Within PET-OMat-S (machine-learned potential), Ge4 Ir2 Pt1 (C2/m) is found to have a G<sub>Hill</sub> of 46.45 GPa, a Young's modulus (Voigt–Reuss–Hill average) of 122.0 GPa, a Poisson's ratio (Hill) of 0.314, a longitudinal sound speed in the polycrystalline material of 3.900 km s⁻¹, a transverse acoustic velocity v<sub>T</sub> in polycrystalline form of 2.031 km s⁻¹ and a θ<sub>D</sub>^el of 256.6 K. Within HSE, the (110) surface of Zr2InAl (P4/mmm) (8.6 Å film) is found to have a calculated energy band gap of 0.0 eV. Within r²SCAN, substitutional lithium on the tin site (site 1 of 3) in Au1 Sb3 Sn4 (Pmn2<sub>1</sub>) (substituted fraction x = 1/16) is found to have a DOS near E<sub>F</sub> (about ±0.4 eV) of 0.187 states/eV per atom. Ba1 Cr1 S2(100) surface (P4/nmm) (9.1 Å thin film) was studied in HSE (remark: doubtful), where its calculated energy band gap equals 0.7 eV. Within r²SCAN, substitutional tin on the phosphorus site (site 4 of 6) in P3 Ru1 (P-1) (substituted fraction x = 1/36) is found to have a ΔE<sub>sub</sub> of 2.7 eV. Within GGA-PBEsol, Ta substituting for Ti in delta′-Ti2N (I41/amd) (1 in 20) is found to have a DOS near E<sub>F</sub> (about ±0.4 eV) of 0.473 states/eV per atom. Au substituting for Mg in MgBeZn2O4 (I-42m) (1 in 4) was studied in TASK, where its M<sub>tot</sub> per cell equals 0.941 μB and its maximum spin magnetic moment on a single atom equals 0.313 μB. beta-cobalt(II) pyrophosphate was studied in GGA-PBEsol, where its V/N equals 11 Å³/atom. As measured, it has a volume of 11.36 Å³/atom (298 K, diffraction).